First-principles data

| formula | symmetry | case | method | remark | result | observed |
|---|---|---|---|---|---|---|
| AlGaO₃ | Cm | - | GGA-PBE | - | computed maximum gap around the Fermi energy 2.997 eV; computed highest occupied to lowest unoccupied eigenvalue gap 2.997 eV | AlGaO3 (alloy, R-3c): band gap = 6.45 eV (film, XPS energy-loss onset) |
| cotunnite-type barium hydride | - | - | GGA-PBEsol | - | V/N 17.6 Å^3/atom | volume = 18.54 Å³/atom (diffraction) |
| chalcopyrite silver gallium sulfide(110) surface | I4̄2d | 4.1 Å thick film | PBE0@PBE | - | IP 7.55 eV | - |
| SnSi₂(110) surface | I4₁/amd | 7.0 Å thick film | LDA | - | E_vac − E_F 4.46 eV | - |
| SnAuNi₂(110) surface | Fm3̄m | 8.6 Å thick film | GGA-PBEsol | - | E_vac − E_F 4.86 eV | - |
| ordered CdSe₀.₂Te₀.₈(010) surface | R3m | 4.5 Å thick film | r²SCAN | - | IP 5.62 eV | - |
| Sc₂BC₂ | Fmmm | - | r²SCAN | - | length of lattice vector a 4.724 angstrom; lattice constant b 4.725 angstrom; c lattice constant 10.67 angstrom; D_calc 3.479 g/cc; nearest-neighbor distance averaged over all atoms 1.780 angstrom; avg. distance from Sc to its 5 NNs 2.340 angstrom | - |
| cubic gallium phosphide | - | germanium dopant on a phosphorus site, 1 in every 16 substituted | GGA-PBE | doubtful: it includes the strain energy of another functional's geometry | energy of substitution 1.58 eV | - |